Calculated properties

[PET-OMAD-S (machine-learned potential)] PbFCl-type ZrOS, -1% uniaxial strain along [110] (remark: without LO-TO splitting): ω_max(Γ) = 581 1/cm
[TPSS] ZnPbAsI [Pmm2, orthorhombic]: DOS within ~0.2 eV of EF = 0.306 states/eV per atom, Fermi velocity averaged over the Fermi surface = 3.946 10⁵ m/s
[PBE+D3(BJ)] WMo3S4Te4 [Pm], +0.5% biaxial strain in the (001) plane: atomic volume = 20.8 A^3/atom
[r2SCAN] MgNaAs [P4/nmm, tetragonal], -1.5% uniaxial strain along [100] (remark: without LO-TO splitting): ω_max(Γ) = 320 1/cm
[PBEsol] Al2ScN3 [Immm, orthorhombic], on the lattice of GaAl2N3: lowest q = 0 optical phonon frequency ν_opt (minus sign if imaginary) = 250.1 1/cm, mean high-frequency relative permittivity = 6.891, directionally averaged long-wavelength refractive index = 2.625
[r2SCAN] ZrTi3Si2Ge2 [Pm], +1.6% biaxial strain in the (010) plane, other dimensions held: mean nearest-neighbour (NN) spacing = 2.575 Å, d_min(Zr–first shell) = 2.688 Å, longest Zr–X distance (X = first-shell neighbor) = 3.037 Å
[WC] Sb2Te3 [R-3m, rhombohedral], +2% biaxial strain in the (0001) plane, other dimensions held: calculated E_gap = 0.00 eV [lab value: unstrained Sb2Te3 (rhombohedral tetradymite-type, R-3m): band gap = 0.26 eV (4.2 K, tunnelling spectroscopy)]
[HSE06@PBE] ordered Ge1.5Si1.5N4 [C2, monoclinic], +1.2% uniaxial strain along [001]: calculated E_gap = 4.69 eV
[r2SCAN+D3(BJ)] Mo3NbC2N2 [P3m1, trigonal], +2.4% biaxial strain in the (0001) plane: atomic volume = 10.7 A^3/atom
[GW (G₀W₀@PBE)] AlGa5P4As2 [Cm, monoclinic]: calculated E_gap = 2.02 eV
[SCAN] ordered Hf0.5Ti0.5O2 [I-4m2, tetragonal]: calculated E_gap = 2.69 eV [lab value: Hf0.5Ti0.5O2 (orthorhombic, Pbcn): optical gap = 3.42 eV (film, as deposited, indirect allowed transition, XPS Hf:Ti 0.48:0.52, optical absorption)]
[HSE06@PBE] ordered Cs0.5Rb0.5SrCl3 [Amm2, orthorhombic]: calculated E_gap = 6.62 eV
[PBEsol] RbBr [F-43m, cubic]: density = 2.458 g/cc, mean nearest-neighbour (NN) spacing = 3.311 Å, lattice constant a = 7.645 Å, shortest Rb–X distance (X any atom) = 3.311 Å [lab value: RbBr (Fm-3m): density = 3.35 g/cm³ (single crystal, 300 K)]
[PBE] NbLi3S2Te2 [Cmm2, orthorhombic]: atomic volume = 26.8 A^3/atom
[PBE] B2 TiCo [Pm-3m, cubic]: magnetic moment per atom = 0.44 Bohr magnetons per atom
[r2SCAN] tausonite (TiSrO3): me* = 0.60 m_0 [lab value: electron mass = 1.5 mₑ (a cyclotron mass, at a low temperature, by quantum oscillations, on electron-doped single crystals)]